Computed values

We ran r2SCAN meta-GGA on tetragonal LaBiSe in P4/nmm and found that its computed energy gap is 0.00 eV.
When LiBePdBr5 in Pm (compare: mixture) is calculated with RPBE, the V0 (RPBE) is 39.65 A^3/atom and the RPBE enthalpy of formation ΔHf at 0 K is -0.887 eV per atom.
We ran r2SCAN meta-GGA on rhombohedral Tl6Si2O7 in R-3 and found that its V/N is 23.0 A^3/atom.
When zinc-blende CuCl in F-43m is calculated with r2SCAN+rVV10, the electron effective mass for density of states calculations is 0.28 m0, the smallest principal value of the conduction-band effective mass tensor is 0.29 m0, the effective electron mass mn* in the direction of largest mass is 0.29 m0, the hole density-of-states effective mass is 4.41 m0, the smallest principal effective mass of holes is 1.67 m0 and the effective hole mass mh* along the direction of largest mass is 1.67 m0. When CuCl (F-43m) is measured, the electron mass is 0.415 m_e (γ) and the hole mass is 2 m_e (experimental value from a literature table).
We ran r2SCAN meta-GGA on Sc6ReTe2 in P-62m and found that its density is 5.84 g/cm³, its formation energy ΔEcp relative to the most competing phases is -16 meV/atom, its cohesion energy is 4.73 eV per atom and its electronic density of states at the Fermi level N(EF) is 0.84 per eV per atom.
We ran r2SCAN, of the electrons alone, at long wavelengths on orthorhombic KMgAlF6 in Imma and found that its refraction index is 1.358 and its birefringence is 0.005.
We ran r2SCAN+rVV10 on monoclinic Te7O12F4 in C2 and found that its frequency of the softest optical mode at the Brillouin-zone center is 20 cm-1, its highest phonon frequency at Γ with the non-analytical term correction is 824 cm-1 and its lowest principal static relative permittivity is 13.27.
We ran Boltzmann equation in PET-MAD, on a structure that the potential relaxed and DFT didn't on rhombohedral SrZrN2 in R-3m (temperature: 300) and found that its average lattice thermal conductivity at 300 K from the Boltzmann transport equation with a machine-learned potential is 6.69 W/mK, its MLIP-BTE lattice thermal conductivity κL in the best-conducting direction at 300 K is 6.95 W/mK, its κL along the lowest-κ direction at 300 K (MLIP, BTE) is 6.17 W/mK, its κL anisotropy (max/min) at 300 K from the phonon BTE with an ML potential is 1.13, its average isotopically pure lattice thermal conductivity at 300 K (BTE, machine-learning potential) is 6.75 W/mK and its average fractional linewidth Γ/ω at T = 300 K from the phonon BTE with an ML potential is 4.4 %.
We ran r2SCAN meta-GGA on tetragonal ZrGeSb in P4/nmm and found that its formation energy from the elements is -0.65 eV per atom.
We ran r2SCAN meta-GGA on LaPO4 in P6422 and found that its V/N is 16.3 A^3/atom. When LaPO4 (P21/c) is measured, the volume is 12.74 Å³/atom (diffraction).
We ran r2SCAN meta-GGA on Li2Ge2O5 in C2/m and found that its net spin moment is 0.00 μ_B/atom.
We ran HSE06 hybrid DFT on ZrSiO4 in I41/amd and found that its computed energy gap is 6.49 eV. Experimentally, it has a band gap of 6.5 eV (body-centred tetragonal, approximate experimental value).
When orthorhombic Li3CuS2 in Ibam is calculated with r2SCAN+D4, the V/N is 15.8 A^3/atom.
When La2O(CN2)2 in C2/c is calculated with r2SCAN+rVV10, the net spin moment is 0.00 μ_B/atom.
We ran r2SCAN+rVV10 on monoclinic PdTa2Se6 in C2/m and found that its net spin moment is 0.00 μ_B/atom.
We ran r2SCAN, static, by perturbation theory on ferroelectric KH2PO4 and found that its powder-averaged static SHG coefficient is 0.34 pm/V and its max. static d_eff (all polarizations parallel) is 0.57 pm/V.
We ran r2SCAN, averaged at 300 K on monoclinic LiSr2Be(B2O5)(BO3) in P21/c and found that its avg. mh* is 16.84 m0.
We ran optB86b-vdW on PbSiP in P-3m1 and found that its formation energy from the elements is -0.06 eV per atom.
We ran r2SCAN, fully quasi-harmonic on BeB2S4 in I-42m and found that its αV/3 at 300 K (r2SCAN, full QHA) is 6.2 ppm/°C.
When B2 TlBr is calculated with r2SCAN+rVV10, the pressure derivative of the average refractive index (dn/dP) is 44.25 10⁻³ per GPa, the max. stress optical coefficient (SOC) is 83.78 per TPa and the maximum acousto-optical figure of merit n⁶p²/(ρv³) for longitudinal sound waves is 234 10⁻¹⁵ s³/kg.
We ran r2SCAN+rVV10 on monoclinic SrLaSn2As in P21/m and found that its net spin moment is 0.00 μ_B/atom.
We ran r2SCAN meta-GGA on triclinic Sc7Zr10Ru3 in P1 and found that its density is 5.95 g/cm³, its formation energy ΔEcp relative to the most competing phases is 139 meV/atom, its cohesion energy is 5.30 eV per atom and its electronic density of states at the Fermi level N(EF) is 1.05 per eV per atom.
When Ti2CN in R-3m is calculated with r2SCAN meta-GGA, the formation energy from the elements is -1.50 eV per atom.
We ran r2SCAN meta-GGA on orthorhombic MoO2Cl2·H2O in Pmn21 and found that its ε∞ is 3.57.
When NiPtGe in P4/nmm is calculated with r2SCAN meta-GGA, the density is 13.31 g/cm³, the formation energy ΔEcp relative to the most competing phases is -15 meV/atom, the cohesion energy is 5.11 eV per atom and the electronic density of states at the Fermi level N(EF) is 0.13 per eV per atom.
We ran r2SCAN meta-GGA on hexagonal ThZnGe in P63/mmc and found that its formation energy from the elements is -0.69 eV per atom.
We ran r2SCAN meta-GGA on triclinic Y2SiO4(CO3) in P-1 and found that its ε∞ is 3.31, its frequency of the softest optical mode at the Brillouin-zone center is 81 cm-1 and its highest phonon frequency at Γ with the non-analytical term correction is 1548 cm-1.
When CsNiCl3-type CsCdBr3 is calculated with HSE06 hybrid DFT, the computed energy gap is 4.12 eV. In the lab, it shows an optical gap of 4.1 eV (experimental value quoted from earlier work).
We ran an optimally tuned hybrid (PBE-based) on trigonal SrZn2P2 in P-3m1 and found that its tuned short-range exact-exchange mixing parameter is 20.5 % and its spatial spread of the Wannier orbital on which the hybrid functional is tuned is 3.82 Å².
We ran r2SCAN meta-GGA on monoclinic Mg2WRe2O12 in P21/c and found that its ε∞ is 2.61, its frequency of the softest optical mode at the Brillouin-zone center is 35 cm-1 and its highest phonon frequency at Γ with the non-analytical term correction is 1043 cm-1.
We ran r2SCAN meta-GGA on β-Nb2C in P-31m and found that its net spin moment is 0.00 μ_B/atom.
When orthorhombic LaSb2 in Cmcm is calculated with r2SCAN meta-GGA, the V/N is 30.1 A^3/atom.